According to GGA-PBE, Zn3Pb2S4Se (space group #44) (remark: doubtful) has a harmonic average of the effective mass of holes over crystal directions of 0.518 m0.

According to HSE03, GaScSi2O7 (space group #5) has a calculated minimum direct band gap of 5.548 eV.

At the GGA-PBE level, ordered Ge0.75Si0.25O2 (space group #10) shows a unit cell dimension a of 4.417 Å, a lattice parameter b of 2.854 Å, a length of lattice vector c of 8.859 Å, a density of 5.560 g/cm³ and an average nearest-neighbor distance of 1.854 Å.

At the GGA-PBEsol level, Zn2Na2O3 (space group #14) (-3.6% biaxial strain in the (100) plane) shows a harmonic average of the effective mass of holes over crystal directions of 0.694 m0, an E_strain of 13.56 meV per atom and a mean in-plane stress σ_∥ (positive = tensile) of -4.117 GPa.

At the PW91 level, NbW2TiSi4 (space group #25) shows a density of states within about 0.2 eV of the Fermi energy of 0.463 states/eV per atom.

At the GGA-PBE level, Nb2LiNaO6 (space group #146) shows a calculated minimum direct band gap of 4.027 eV.

At the r²SCAN level, Hf5Li (space group #189) shows a density of 11.64 g/cm³, an average nearest-neighbor distance of 3.067 Å, a unit cell dimension a of 5.467 Å, a length of lattice vector c of 4.954 Å and a ⟨d⟩ from the Li site to its 12 NNs of 3.108 Å.

At the MACE-MPA-0 (machine-learned potential) level, HfZrPb2O6 (space group #99) (-0.5% biaxial strain in the (001) plane) shows an E_strain of 0.472 meV per atom and a mean in-plane stress σ_∥ (positive = tensile) of -1.014 GPa.

At the AM05 level, ordered W0.75Mo0.25 (space group #10) (-1.6% biaxial strain in the (100) plane) shows a density of states within about 0.2 eV of the Fermi energy of 0.485 states/eV per atom and a mean Fermi speed of 7.472 10⁵ m/s.

According to MACE-MPA-0 (machine-learned potential), Bi2Sn3 (space group #224) (+3% uniaxial strain along [111]) has a volume of 39.5 A^3/atom.

According to MACE-MPA-0 (machine-learned potential), Ga2CoMn (space group #225) has a volume of 12.9 A^3/atom. Experimentally, Ga2CoMn (Fm-3m) has a volume of 12.47 Å³/atom (diffraction).

According to DFT-LDA, Ta3Cd2 (space group #127) has a volume of 18.3 A^3/atom.